formula	space group	system	functional	remark	result	expt.
Cu4Mg2SiGeS8	Pm	-	GGA-PBEsol	without LO-TO splitting	top zone-centre optical mode 499 cm⁻¹	-
NbSn	P2_13	-	optB88-vdW	-	calculated band gap 0.0 eV	-
Hf2ZrS4Te2	P3m1	at 4 GPa	rVV10	-	V/N 23 Å³/atom	-
W2Te3Se	Cm	-	rVV10	-	V/N 25 Å³/atom	-
ScGaAl2N4	Pmm2	-	PET-OMAD-S (machine-learned potential)	without LO-TO splitting	top zone-centre optical mode 692 cm⁻¹	-
HfTiSi2	Amm2	-	r²SCAN	-	density ρ 7.373 g/cm^3; avg. NN distance r_NN 2.513 Å; length of lattice vector a 3.658 Å; b 3.624 Å; c 9.600 Å; Hf-site bond length averaged over the 7 nearest neighbours 2.700 Å	-
CuBiS2	Pnma	-2.4% uniaxial strain along [001]	GGA-PBEsol	-	elastic strain energy 2.215 meV atom⁻¹; uniaxial stress (tension positive) -1.375 GPa	-
AlHf4N4	I4/m	-	GGA-PBEsol	-	bulk elastic modulus 213 GPa	-
Ru2InSn	P4/mmm	-	GGA-PBEsol	-	ΔH_f -0.1 eV atom⁻¹	-
KNaYScS4	P2/m	-	GGA-PBEsol	-	V/N 23 Å³/atom	-
Ag2HgSiSTe3	Cm	-	PBEsol+D3(BJ)	-	ΔH_f -0.1 eV atom⁻¹	-
Ge2PtS2Te	P3m1	-	PET-OMAD-S (machine-learned potential)	-	C44 30.18 GPa; Poisson's ratio (Voigt–Reuss–Hill average) 0.383; longitudinal sound speed in the polycrystalline material 3.766 km s⁻¹; S-wave velocity of the polycrystalline material 1.642 km s⁻¹; Debye temperature Θ_D from the average sound velocity 205.8 K	-
Co4Ni4As3P	I4mm	-	HSE	doubtful: the average over energy may be far from the value at the Fermi level itself, and can even change the other way	density of states within about 0.4 eV of the Fermi energy 0.209 states/eV per atom	-
Sn2Ge4SiC	Fmm2	-	AM05	-	density of states within about 0.2 eV of the Fermi energy 0.049 states/eV per atom	-
Fr2CsH3	I4/mmm	-	PET-MAD-S 1.6 (machine-learned potential)	-	C44 6.74 GPa; Poisson's ratio (Voigt–Reuss–Hill average) 0.254; longitudinal sound speed in the polycrystalline material 2.117 km s⁻¹; S-wave velocity of the polycrystalline material 1.216 km s⁻¹; Debye temperature Θ_D from the average sound velocity 125.7 K	-
Ga2BP3	P3m1	-2.4% uniaxial strain along [0001]	GGA-PBEsol	-	V/N 17 Å³/atom	-
NiAg4Al5	P4/mmm	-	r²SCAN	-	ΔH_f -0.1 eV atom⁻¹	-
PdTeSe4	P2/m	-	GGA-PBEsol	doubtful: the cell and its end members may not have kept one structure	ΔE_mix vs. P2/m PdTe5 and P2/m PdSe5 -14.52 meV atom⁻¹	-
WZ AlAs	-	-	DFT-LDA	-	V/N 22 Å³/atom	AlAs (F-43m): volume = 22.67 Å³/atom (diffraction)
Te2Se	R3m	+2.4% biaxial strain in the (0001) plane, other dimensions held	MN15	-	calculated band gap 1.6 eV	-
CaLaMg4	Imm2	on the lattice of CaLaIn4	GGA-PBEsol	without LO-TO splitting	top zone-centre optical mode 286 cm⁻¹	-
CdZn3S3Te	Cm	-1.5% uniaxial strain along [100]	HSE	-	calculated band gap 1.3 eV	-
GaAl3P2Sb2	Cm	-	HSEsol+SOC	-	V/N 24 Å³/atom	-
VPd2Pt	P4/mmm	-2.4% biaxial strain in the (100) plane, other dimensions held	r2SCAN+SOC	-	density of states within about 0.2 eV of the Fermi energy 0.833 states/eV per atom; largest local spin magnetic moment μ_spin 1.577 μ_B; magnitude of the largest atomic orbital magnetic moment 0.061 μ_B	-